According to HSEsol, chalcopyrite copper gallium sulfide has an isotropic modulus of rigidity of 39.4 GPa, an E (polycrystalline average) of 103 GPa, a polycrystalline Poisson's ratio ν of 0.307, an elastic stiffness c11 of 120 GPa, an elastic stiffness c12 of 71.0 GPa and an elastic stiffness c13 of 73.3 GPa.

At the r2SCAN0 level, NiCr2O4 (Fd-3m) shows an enthalpy of formation of -2.39 eV per atom. Experiment gives NiCr2O4 (Fd-3m) a formation enthalpy of -1375.7 kJ/mol, or -2.0369 eV/atom (cubic, 298 K).

According to hybrid DFT (HSE06), RbSc(SeO3)2 (P63mc) (on the r2SCAN structure) has a calculated min. direct gap of 5.95 eV. Experimentally, it has an optical gap of 4.9 eV (298 K, UV-vis diffuse reflectance).

At the DFT (PBE) level, CoP2 (P21/c) shows an atomic volume of 13.1 A^3/atom.

At the optB86b-vdW level, antifluorite beryllium carbide shows an elastic stiffness c33 of 575 GPa, an elastic stiffness c44 of 207 GPa and an elastic stiffness c66 of 207 GPa.

At the HSE06 with spin-orbit coupling level, BGO (bismuth germanate) (with r2SCAN cell and atomic positions) shows a calculated electronic band gap of 4.47 eV. Experimentally, Bi4Ge3O12 (I-43d) has a band gap of 4.1 eV (eulytite, 298 K, approximate value).

According to r2SCAN+U, orthorhombic lithium copper vanadate (remark: in its own antiferromagnetic order) has a net magnetic moment μ of 0.00 μB per atom. Measurements on LiCuVO4 (Imma) find a saturation moment per atom of 0.1643 μB (single crystal, in a saturating field, along c, 1.3 K, pulsed-field magnetisation).

At the vdW-DF-cx level, DyCuGe (P63mc) shows an atomic volume of 18.2 A^3/atom.

According to DFT (PBE), Eu2ZnGe2OS6 (P-42_1m, no. 113) has a spin magnetic moment of Eu of 6.74 μB.

According to r2SCAN+rVV10, spinel zinc cobaltite has a calculated min. direct gap of 1.65 eV. In experiments on ZnCo2O4 (Fd-3m), the band gap is 1.3 eV (film, x-ray photoemission and absorption with optical spectroscopy).

According to HSE06 with spin-orbit coupling, Ba3GeS5 (Pnma, no. 62) (after r2SCAN+rVV10 structural relaxation) has a calculated electronic band gap of 3.16 eV. Experimentally, it has a band gap of 3.0 eV (orthorhombic, single crystal).

At the vdW-DF3-opt2 level, the lanthanum silicide La5Si3 (I4/mcm, no. 140) shows a net magnetic moment μ of 0.00 μB per atom.

According to r2SCAN+rVV10, RbClO3 (rubidium chlorate) (R3m, no. 160) has an atomic volume of 16.5 A^3/atom. In experiments on it, the volume is 17.51 Å³/atom (diffraction).

According to rVV10, gamma-nickel orthosilicate has an atomic volume of 9.7 A^3/atom. Measurements on it find a volume of 9.30 Å³/atom (293 K, diffraction).

At the hybrid DFT (HSE06) level, MnGeP2 (manganese germanium diphosphide) (I-42d, no. 122) shows an enthalpy of formation of -0.30 eV per atom.

According to LC-ωPBE, NdN (neodymium nitride) (Fm-3m, no. 225) (with r2SCAN cell and atomic positions) (remark: 4f levels left out) has a calculated electronic band gap of 5.04 eV.

According to r2SCAN+D3, monoclinic chlorate of potash has an enthalpy of formation of -0.86 eV per atom. In the lab, it shows a formation enthalpy of -397.73 kJ/mol (298.15 K).

According to LAK, pyrite-type rhodium diselenide (Pa-3, no. 205) has a net magnetic moment μ of 0.00 μB per atom.

At the r2SCAN+D4 level, zinc blende ZnS (F-43m, no. 216) shows a cell length a of 5.369 Å. As measured, it has a = 5.409 Å (cubic).

According to r2SCAN+rVV10, Rb3Ta2AsS11 (Cc, no. 9) has a cell length a of 14.492 Å, a lattice parameter b of 12.793 Å, a cell length c of 9.602 Å and a unit cell parameter beta of 99.45 deg.

At the AM05 level, mullite-type BiMn2O5 (remark: in its own antiferromagnetic order) shows a net magnetic moment μ of 0.00 μB per atom.

According to DFT (PBE), K3Nb2AsSe11 (Cc, no. 9) has an atomic volume of 29.9 A^3/atom. Measurements on K3Nb2AsSe11 (Cc) find a volume of 27.76 Å³/atom (diffraction).

According to revPBE, wurtz-stannite Li2CdGeS4 has a calculated electronic band gap of 2.27 eV. Measurements on it find a band gap of 3.15 eV.

At the optB86b-vdW level, cubic silver(I) tungstate shows an atomic volume of 14.6 A^3/atom.

According to DFT (PBE), LaB6 (lanthanum hexaboride) (Pm-3m, no. 221) has an atomic volume of 10.2 A^3/atom. In experiments on it, the volume is 10.26 Å³/atom (diffraction).

According to SCAN, L12 YPd3 (Pm-3m) has a cell length a of 4.080 Å. When it is measured, a = 4.061 Å (diffraction).

At the MS2 level, Pd2MnSn (Fm-3m) shows a net magnetic moment μ of 1.08 μB per atom. As measured, it has a saturation moment per atom of 1.06 μB (L21, spontaneous magnetisation at 4.2 or 5 K).

At the revTPSS level, perovskite potassium nickel trifluoride (Pm-3m, no. 221) (remark: in its own antiferromagnetic order) shows a net magnetic moment μ of 0.00 μB per atom.

According to r2SCAN+D4, Ta2AlC MAX phase (P6_3/mmc, no. 194) (remark: the same as without the splitting, since it is a metal in r²SCAN+D4) has a highest Γ-point phonon frequency including LO-TO splitting of 670 cm⁻¹.

At the G0W0 from PBE level, the barium thorium selenide Ba3ThSe7 (Imm2, no. 44) (after r2SCAN+rVV10 structural relaxation) shows a calculated electronic band gap of 2.15 eV.

At the vdW-DF-cx level, the lutetium nickel silicide LuNiSi3 (Cmmm, no. 65) shows a cell length a of 3.878 Å, a lattice parameter b of 20.776 Å and a cell length c of 3.863 Å.

According to r2SCAN+rVV10, alpha-tin monoselenide has an atomic volume of 27.2 A^3/atom. Experiment gives SnSe (Fm-3m) a volume of 27.27 Å³/atom (diffraction).